Computed values

cubic TiN (titanium(III) nitride) (Fm-3m, No. 225), in the unit cell of TiC by MACE-MPA-0 (machine-learned potential) → incompressibility 202 GPa [experiment: unstrained TiN (Fm-3m): bulk modulus = 282 GPa (powder, radial X-ray diffraction in a diamond-anvil cell at 54.7 degrees)]
monoclinic HfTi5C3N3 (Cm, No. 8) by PET-MAD-S 1.6 (machine-learned potential) → incompressibility 259 GPa
zinc-blende GaSb (F-43m) by DFT (PBE) → incompressibility 46 GPa [experiment: bulk modulus = 56 GPa (zincblende)]
VCoSi (F-43m) by DFT (PBEsol) → incompressibility 210 GPa